{"compound": "In3Ga3STe5", "system": "sheet", "method": "DFT-LDA", "remark": "doubtful", "CBM depth below vacuum [eV]": 4.25}
{"compound": "Ti2Co2Pd", "space_group": "P4/mbm", "system": "(100) face, t_film = 10.1 Å", "method": "BEEF-vdW", "remark": "doubtful: it includes the strain energy of another functional's geometry", "E_surf [J/m²]": 2.10}
{"compound": "MnCoSi2", "space_group": "P4/mmm", "system": "neutral Co-on-Mn antisite, 32-atom cell", "method": "r²SCAN", "average outward displacement of the defect's nearest neighbors [angstrom]": 0.021, "maximum displacement of a host atom from its unrelaxed position [angstrom]": 0.044}
{"compound": "SiBiTe3", "system": "Pb dopant on a Bi site in a sheet, 1-in-6 replacement", "method": "PET-OMat-S+D3(BJ) (machine-learned potential)", "substitution energy [eV]": -0.04}
{"compound": "YNiZn11", "space_group": "P-1", "system": "neutral Ni on the Zn site (next to 10 Zn), 26-atom supercell", "method": "r²SCAN", "average outward displacement of the defect's nearest neighbors [angstrom]": -0.065, "maximum displacement of a host atom from its unrelaxed position [angstrom]": 0.116}
{"compound": "wolframite-type MgMoO4", "experiment": "MgMoO4 (C2/m): band gap = 4.97 eV (single crystal, optical absorption edge)", "method": "r2SCAN+rVV10", "calculated largest spacing between adjacent energy levels near the Fermi level [eV]": 2.902, "calculated E_gap (HOMO-LUMO) [eV]": 2.902}
{"compound": "Ba2ZnNAs", "space_group": "P2_1/m", "system": "Cu dopant on a Zn site, 1-in-8 replacement", "method": "r2SCAN+D3(BJ)", "remark": "doubtful: it includes the strain energy of another functional's geometry", "substitution energy [eV]": 1.07}
{"compound": "SnAsSe3", "space_group": "P63mc", "system": "sheet, 2 layers", "method": "DFT-LDA", "remark": "doubtful", "E_vac − E_F [eV]": 5.08}